Simulation summary

VMoF6 (R-3, #148)
functional: OFR2
remark: doubtful
mean electron effective mass: 1.88 electron masses

Ag2ScInBr6 (R3)
functional: GGA-PBEsol
formation energy: -1.03 eV per atom

RbP3 (I4/mcm)
functional: r²SCAN
formation energy: 0.00 eV per atom

RbGeH2 (C2, #5)
functional: MACE-MPA-0 (machine-learned potential)
formation energy: -0.18 eV per atom

Cd2MgHg2ZnS6 (Cm, #8), -3% biaxial strain in the (001) plane
functional: GGA-PBEsol
volume: 22.9 Å³ per atom

Mg5ZnO6 (Amm2, #38)
functional: GGA-PBEsol
formation energy: -2.54 eV per atom

PdSn (Cmcm)
functional: SevenNet-l3i5 (machine-learned potential)
volume: 19.5 Å³ per atom
experiment: PdSn (Pnma): volume 18.74 Å³/atom (diffraction)

CaRh3SnGe (P-6m2, #187)
functional: HSE
remark: doubtful
density of states within about 0.4 eV of the Fermi level: 0.323 states/eV per atom